First-principles data

vdW-DF-cx run on CuAlSe₂ (copper aluminum diselenide) (R3m) finished: volume = 22.4 Å³/atom; vs expt.: CuAlSe2 (I-42d): volume = 21.54 Å³/atom (diffraction)
r2SCAN meta-GGA run on AuBiAs (P2₁3) finished: energy of formation = 0.00 eV/atom
GGA-PBEsol run on TaNb9 (P4/mmm), +2% biaxial strain in the (001) plane, other dimensions held (remark: doubtful: the k-mesh, or the interpolation on it, may be too coarse) finished: density of states within about 0.2 eV of the Fermi level = 1.628 states/eV per atom
r2SCAN meta-GGA run on URhSn5 (P4/mmm) finished: net moment = 0.39 μB/atom
revTPSS run on palmierite-type Ba3Nb2O8 (R-3m), -1% biaxial strain in the (0001) plane finished: mean electron mass = 0.43 m_e
r2SCAN meta-GGA run on YFe₂Al₂ (I4/mmm), ferromagnetically ordered finished: net moment = 0.77 μB/atom
MVS run on Sc₂MnAgC (P4/mmm) finished: net moment = 0.00 μB/atom
r²SCAN+D3(BJ) run on BiAsS (Pnma) (remark: doubtful: it includes the strain energy of another functional's geometry) finished: energy of formation = -0.23 eV/atom
r2SCAN meta-GGA run on Ge₃Si₃N₈ (R3), +1.5% axial strain in the [0001] direction finished: energy relative to the unstrained cell = 3.307 meV/atom, uniaxial stress, positive in tension = 6.824 GPa
r²SCAN+SOC run on EuCu₂Al₃ (P6/mmm) finished: net moment = 1.13 μB/atom
HSE06 hybrid DFT run on KNp₂Te₆ (Immm) (remark: doubtful: the k-points may have missed a band edge, or a crossing of bands) finished: net moment = 0.78 μB/atom
HSE06 hybrid DFT run on Ti6Nb3FeRu2 (Cmmm), -3% uniaxial strain along [100] finished: calculated band gap = 0.00 eV
MS0 run on Lu4InGaN2 (P-6m2) finished: volume = 18.4 Å³/atom
GGA-PBEsol run on Au₁₅AgSn₄ (P4/mmm), in the Pd₁₅AgSn₄ lattice finished: density of states within about 0.4 eV of the Fermi level = 0.317 states/eV per atom
M06-HF run on HfSi3C4 (Amm2), Pm order finished: onset of strong absorption (10 per μm) = 7.592 eV, reflectance at 589 nm = 15.82 %, refractive index at 589 nm = 2.321, extinction coefficient at 589 nm = 0.000, refractive index at 193 nm = 2.732, extinction coefficient at 193 nm = 0.000
GGA-PBEsol run on AlB₃N₃P (Amm2) finished: energy of formation = -0.46 eV/atom
PET-OMat-S (machine-learned potential) run on Mo₂FeTe₄ (P1̄) finished: bulk modulus = 38 GPa
CHGNet 0.3.0 (machine-learned potential) run on Ge₃Si (P2₁/m), (001) in-plane biaxial strain of -1% finished: energy relative to the unstrained cell = 0.872 meV/atom, mean in-plane stress, positive in tension = -0.608 GPa
CHGNet 0.3.0 (machine-learned potential) run on HfRh₃B (Pm3̄m) finished: longitudinal speed of sound in a polycrystal = 4.852 km/s, transverse speed of sound in a polycrystal = 1.863 km/s, elastic Debye temperature = 260.6 K
LAK run on HgMn2Zn2STe4 (P1) finished: largest spin moment on one atom = 4.418 μB
MACE-MPA-0 (machine-learned potential) run on TiNbInC (P3̄m1) finished: lowest optical phonon at the zone centre (negative if imaginary) = 65.76 cm⁻¹
HLE17 run on GaSiO₃ (P3̄1m), +0.75% [11̄00]/[0001] shear strain finished: calculated band gap = 4.37 eV
vdW-DF-cx run on Zr₄Co₄AlGa (C2/m) finished: calculated band gap = 0.00 eV
MACE-MPA-0 (machine-learned potential) run on Ni7Ga (I4/mmm) finished: bulk modulus = 188 GPa
SG4 run on GaAlP₂ (C2/m) finished: volume = 20.4 Å³/atom
SevenNet-0 (machine-learned potential) run on Sr2Pd4ZnPb3 (P-4m2) finished: energy of formation = -0.50 eV/atom
DFT-LDA run on Co₃Pd₅ (P4/mmm), +3% equibiaxial strain in (001), other strain components zero finished: net moment = 0.93 μB/atom
GGA-PBEsol run on Ti₃VCr₂N₂ (P3̄m1) finished: volume = 11.5 Å³/atom
r2SCAN meta-GGA run on Ti₃Nb₄N₇ (R3̄m), at 6 GPa finished: volume = 10.0 Å³/atom
r²SCAN+D3(BJ) run on C₆H₁₂N₄O₈Ge (P1̄) finished: bulk modulus = 9 GPa
HSE06 hybrid DFT run on GeSc₂S₂Te₂ (Pmm2), at 0.5 GPa finished: volume = 24.9 Å³/atom
r2SCAN meta-GGA run on Nb₅C₄N (R3̄m), at 10 GPa finished: volume = 10.8 Å³/atom